Computed values

Compound; Space group; Case; experiment; Theory; Remark; Result
tetragonal NbO₆Pb₂Zr; P4/m; -; -; revTPSS; -; density of states within about 0.4 eV of the Fermi level 0.314 states/eV per atom
trigonal Li₆Nb₂O₆Ta; P-31m; -; -; DFT-PBE; doubtful: it includes the strain energy of another functional's geometry; energy of mixing from Li2TaO2 and Li2NbO2 in the P-3m1 structure -1.308 meV/atom
Hf2CSn MAX phase; P63/mmc; -; -; WC; -; density of states within about 0.4 eV of the Fermi level 0.345 states/eV per atom
hexagonal SeTeW; P6₃mc; neutral W vacancy (V(W)), 24-atom cell, μi = μi(pure element); -; r²SCAN+D3(BJ); -; formation energy 3.25 eV
tetragonal Cu₂S₂Sr; I4/mmm; neutral interstitial H (Hᵢ), 45-atom cell, μi = μi(pure element); -; PET-OMat-S (machine-learned potential); -; formation energy 1.50 eV
monoclinic GeSi₁₁; Cm; -; -; DFT-r2SCAN; -; "lattice constant a 14.34 Å; lattice constant b 3.844 Å; lattice constant c 9.197 Å"
orthorhombic HfOSe₇Ta₃; Pmm2; -; -; MACE-MPA-0 (machine-learned potential); doubtful: the cell and its end members may not have kept one structure; energy of mixing from HfTa3O8 and HfTa3Se8 in the Pmmm structure 51.46 meV/atom
tetragonal CHfN₂Ti₂; I4/mmm; B incorporated on the C sublattice (B(C)), 1/5 substitution; -; DFT-r2SCAN; -; substitution energy 1.31 eV
monoclinic ordered Sc₀.₂₅In₀.₅Al₀.₂₅N; Cm; -; -; r²SCAN+SOC; doubtful: it includes the strain energy of another functional's geometry; formation energy -0.87 eV per atom
trigonal CTiW; P3m1; (11-20)-oriented surface, d_slab = 7.5 Å; -; DFT-PBE; -; work function 3.65 eV
rhombohedral C₂NbSi; R3m; (11-20)-oriented surface, d_slab = 4.8 Å; -; DFT-PBEsol; -; work function 4.33 eV
WFe2Al; Fm-3m; -; -; DFT-r2SCAN; not the ground state; net magnetic moment 0.24 μB per atom
trigonal NTa; P-3m1; neutral interstitial O (Oᵢ), supercell of 36 atoms; -; DFT-PBEsol; -; density of states within about 0.4 eV of the Fermi level 0.285 states/eV per atom
rhombohedral AlMg; R-3m; (10-10)-oriented surface, d_slab = 6.1 Å; -; DFT-PBE; -; work function 3.86 eV
anti-NiAs-type NNb; -; (10-10)-oriented surface, d_slab = 10.3 Å; -; DFT-PBE; -; "mean distance to the nearest neighbour 2.170 Å; distance between the film's outermost nuclei 9.077 Å; shortest distance between two atoms 2.133 Å"
hexagonal S₂W; P6₃/mmc; sheet, 2-layer slab; S2W (R3m): electron affinity = 3.62 eV (film, 1 layer, inverse photoemission with UPS); DFT-r2SCAN; -; electron affinity 3.96 eV
tetragonal LaOCl; P4/nmm; F substituting for O, 1 in 8; -; DFT-PBE; -; "lattice constant a 4.114 Å; lattice constant c 7.016 Å; mean distance from the doped site to its 4 nearest neighbours 2.513 Å; change in volume per atom -0.300 %"
rutile GeO2; P42/mnm; (101) surface, 9.6 Å film; -; DFT (LDA); -; electron affinity 6.58 eV
monoclinic FePdSi₂; P2₁; (001)-oriented surface, d_slab = 9.3 Å; -; optB86b-vdW; doubtful: it includes the strain energy of another functional's geometry; surface energy 1.92 J/m²
Hg2Zn3S2Te3; Cm; Cu substituting for Zn (site 1 of 3), 1 in 9; -; DFT-PBEsol; -; substitution energy 0.78 eV
monoclinic MgO₃Zn₂; P2₁; neutral Zn-on-Mg antisite (Zn(Mg)), 24-atom cell, μi = μi(pure element); -; r²SCAN+rVV10; doubtful: it includes the strain energy of another functional's geometry; formation energy 2.53 eV
orthorhombic GeNiTi; Pnma; (010)-oriented surface, d_slab = 3.8 Å; -; DFT-r2SCAN; -; work function 4.42 eV
tetragonal F₄Pb; I4/mmm; -; -; SCAN; doubtful; hole mass (harmonic mean over directions) 3.554 m_e
AlBN₂; -; sheet; -; DFT-PBEsol; -; mean in-plane Young's modulus of the sheet 147.4 N/m
In5GaSe6; -; neutral Ga-on-Se antisite (site 5 of 6) in a sheet, 36-atom cell; -; DFT-PBEsol; -; "net spin moment of the cell 1 μB; largest spin moment on one atom 0.120 μB"
cubic Li; Im-3m; (110)-oriented surface, d_slab = 4.9 Å; -; DFT-r2SCAN; -; density of states within about 0.2 eV of the Fermi level 0.471 states/eV per atom
monoclinic Al₂CoNi; P2₁; -; -; vdW-DF-cx; -; density of states within about 0.2 eV of the Fermi level 0.758 states/eV per atom
hcp Pd; P6₃/mmc; (10-10)-oriented surface, d_slab = 19.2 Å; -; DFT-r2SCAN; -; density of states within about 0.2 eV of the Fermi level 1.977 states/eV per atom
β-Li₃Sb; -; (110)-oriented surface, d_slab = 9.3 Å; Li3Sb (Fm-3m): smallest direct gap = 3.1 eV (film, optical); DFT-PBEsol; -; calculated smallest direct gap 0.899 eV
rhombohedral Li₅Sn₂; R-3m; neutral Sn vacancy (V(Sn)), supercell of 28 atoms; -; DFT-r2SCAN; -; "mean outward shift of the defect site's first shell of neighbours 0.057 Å; largest shift of a host atom 0.238 Å"
monoclinic ordered Ge₀.₅Si₂.₅N₄; Pm; S incorporated on the N sublattice (S(N)) (site 3 of 8), 1/16 substitution; -; DFT-PBE; -; "calculated widest gap near the Fermi level 1.799 eV; calculated gap between filled and empty levels 0.655 eV"
rhombohedral ordered In₀.₅Ga₀.₅O; R3m; sheet, 4-layer slab; -; DFT (LDA); doubtful; ionization potential 5.75 eV